According to PBEsol, Mg3BaTe4 (space group P63/mmc) has a static dielectric constant ε0 of 21.3.

At the r²SCAN+D3(BJ)-ATM level, CdHgMgS3 (space group Imm2) shows a static dielectric constant ε0 of 11.1.

At the r2SCAN level, TlRbI2 (space group R3m) shows a static dielectric constant ε0 of 9.1.

At the r²SCAN+D3(BJ)-ATM level, TiGeO4 (space group I41/a) shows a static dielectric constant ε0 of 27.1.

According to r2SCAN, Mg2CaAs2O8 (space group P-3) has a static dielectric constant ε0 of 7.6.

At the r²SCAN+D4 level, K3Cu3P2 (space group R-3m) shows a static dielectric constant ε0 of 10.8.

At the PBEsol level, In2CaO4 (space group Cmcm) shows a static dielectric constant ε0 of 21.8.

At the PBEsol level, HfSrO3 (space group Cmcm) ((001) biaxial strain, ε = -1.5%) shows a static dielectric constant ε0 of 21.4. When unstrained HfSrO3 (orthorhombic perovskite, Pnma) is measured, the static permittivity is 26.2 (300 K, parallel-plate capacitance).